Task: estimate the DFT (PBEsol) result for a (10-11)-oriented film of Na2Li2PbSb2 (film thickness ~8 Å, plane indexed on the ordered lattice, Ag replacing the outermost Li atoms).
Answer: ionization energy 3.97 eV

Task: estimate the PBEsol+DMFT result for Ti5Cr3N8 [P4mm].
Answer: largest lasting moment of a d shell in the paramagnet 2.349 μB and largest instantaneous moment of a d shell 2.738 μB

Q: What does r2SCAN+rVV10 give for a (101)-oriented Mg2Pt4Pd2B surface [No. 139] (4.6 Å thick layer)?
A: The work function is 5.33 eV.

Task: estimate the HSE06 hybrid DFT result for Bi replacing Se (6-fold site) in BaCu4Se3 [No. 63] (substitution level 1/12) (remark: doubtful: it includes the strain energy of another functional's geometry).
Answer: substitution energy 1.96 eV

Task: estimate the HSE06 hybrid DFT result for Zn replacing Al (next to 8 Al and 4 Mg) in MgAl2 [No. 70] (substitution level 1/16).
Answer: density of states within about 0.4 eV of the Fermi level 0.363 states/eV per atom

Task: estimate the r2SCAN meta-GGA result for a neutral V-on-Ga antisite in V6Ga2C [I4/mmm] (36-atom cell) (remark: doubtful: the average over energy may be far from the value at the Fermi level itself, and can even change the other way).
Answer: density of states within about 0.4 eV of the Fermi level 0.755 states/eV per atom

Task: estimate the r2SCAN meta-GGA result for In replacing Au in ordered K1.5Na0.5AuBi [No. 6] (substitution level 1/8).
Answer: computed gap between filled and empty levels 0.000 eV

Q: What does HSE06 hybrid DFT give for a (11-20)-oriented Fe2Co surface [No. 187] (7.3 Å thick layer) (remark: doubtful: the cells may differ in a second way, such as a distortion that only some of them made, so their differences needn't come from the stated change)?
A: The net moment is 2.63 μB/atom.

Q: What does PET-OMat-S (machine-learned potential) give for Pt replacing Ti in ordered Zr0.5Ti0.5Se2 [No. 10] (substitution level 1/4) (remark: doubtful: it includes the strain energy of another functional's geometry)?
A: The substitution energy is 2.70 eV.

Task: estimate the SevenNet-l3i5 (machine-learned potential) result for SrFeOsO6 [P312].
Answer: bulk modulus 80 GPa

Task: estimate the GW (G₀W₀@r2SCAN) result for Cr replacing Ta in Ta2O5 [No. 59] (25% Cr doping).
Answer: computed widest gap near the Fermi level 2.358 eV and computed gap between filled and empty levels 2.358 eV
In the lab, undoped Ta2O5 (phase not stated) shows a band gap of 4.0 eV (approximate).

Q: What does HSE06 hybrid DFT give for a neutral Pt-on-Ca antisite in CaYPt2 [P4/mmm] (32-atom cell, from the pure elements) (remark: doubtful: it includes the strain energy of another functional's geometry)?
A: The defect formation energy is 1.38 eV.

Q: What does r2SCAN meta-GGA give for a (110)-oriented film of YSc2Cu (film thickness ~8 Å, plane indexed on the ordered lattice, Li replacing the outermost Sc atoms)?
A: The density of states within about 0.2 eV of the Fermi level is 1.046 states/eV per atom.

Q: What does PBEsol+DMFT give for a (100)-oriented Co3PtNi2 surface [No. 12] (11.4 Å thick layer)?
A: The largest lasting moment of a d shell in the paramagnet is 1.579 μB, the largest instantaneous moment of a d shell is 1.887 μB and the mass enhancement of the quasiparticles is 3.212.

Task: estimate the DFT (PBEsol) result for Zr substituting for Mg in Mg2Si [Fm-3m] (2.5% Zr) (remark: doubtful).
Answer: net spin moment of the cell 0.306 μB and largest spin moment on one atom 0.048 μB

Q: What does N12 give for Te3Se8IO3 [P1] (far pair) (remark: doubtful: it includes the strain energy of another functional's geometry)?
A: The interaction energy of the pair (negative for attraction) is -0.157 eV.

Q: What does rVV10 give for a nanosheet of ScIBr [No. 11] (1L nanosheet)?
A: The energy of formation is -1.55 eV/atom.

Task: estimate the GW (G₀W₀@r2SCAN) result for S replacing O (site 2 of 2) in MgSeO3 [No. 62] (substitution level 1/24).
Answer: computed widest gap near the Fermi level 5.588 eV and computed gap between filled and empty levels 5.588 eV

Q: What does optB88-vdW give for Ti3S4Te2 [No. 12]?
A: The density of states within about 0.4 eV of the Fermi level is 0.406 states/eV per atom.

Q: What does HSE06 hybrid DFT give for Ge replacing Sb in SrRu4Sb12 [No. 204] (substitution level 1/24)?
A: The density of states within about 0.4 eV of the Fermi level is 0.375 states/eV per atom.

Task: estimate the r2SCAN meta-GGA result for the (100) surface of CdHg2Zn2Te5 [I-4m2] (6.7 Å film).
Answer: computed smallest direct gap 1.244 eV

Q: What does r2SCAN+D3(BJ)-ATM give for BaTiO3 [No. 20]?
A: The energy of formation is -3.45 eV/atom.
When BaTiO3 (P4mm) is measured, the formation enthalpy is -1660 kJ/mol (298 K, Barin's thermochemical tables).

Task: estimate the HSE06 hybrid DFT result for ordered YSc0.5In0.5N2 [No. 65].
Answer: computed widest gap near the Fermi level 1.932 eV and computed gap between filled and empty levels 1.932 eV

Q: What does HISS give for a nanosheet of SnZnSSe [No. 156] (1L nanosheet) (remark: doubtful)?
A: The ionization energy is 6.31 eV.

Q: What does r2SCAN+D3(BJ)-ATM give for P replacing O (next to 1 Mg and 3 Nb) in Mg3Nb6O11 [No. 164] (substitution level 1/22)?
A: The substitution energy is 5.67 eV.

Q: What does BEEF-vdW give for a neutral H interstitial in BaSrZn2 [P4/mmm] (32-atom cell)?
A: The density of states within about 0.4 eV of the Fermi level is 0.746 states/eV per atom.

Q: What does PET-OMat-S (machine-learned potential) give for S replacing As in ordered ZnSiP1.5As0.5 [No. 5] (substitution level 1/4)?
A: The substitution energy is -0.12 eV.

Task: estimate the WC result for Ni5Si [No. 59] (remark: doubtful: it includes the strain energy of another functional's geometry).
Answer: energy of formation -0.31 eV/atom

Task: estimate the DFT (PBEsol) result for a (010)-oriented YAlN2 surface [No. 33] (14.0 Å thick layer).
Answer: surface energy 1.54 J/m2

Q: What does r2SCAN meta-GGA give for Bi substituting for Sn (site 3 of 3) in SnSi3 [Pm] (1 in 6)?
A: The substitution energy is 0.89 eV.

Task: estimate the DFT (PBEsol) result for a neutral C interstitial defect in Ba2SrIn [No. 99] (periodic cell with 32 atoms).
Answer: density of states within about 0.4 eV of the Fermi level 1.121 states/eV per atom

Task: estimate the HSE06 hybrid DFT result for a neutral C interstitial defect in Tc2P3 [No. 12] (periodic cell with 30 atoms).
Answer: density of states within about 0.4 eV of the Fermi level 0.167 states/eV per atom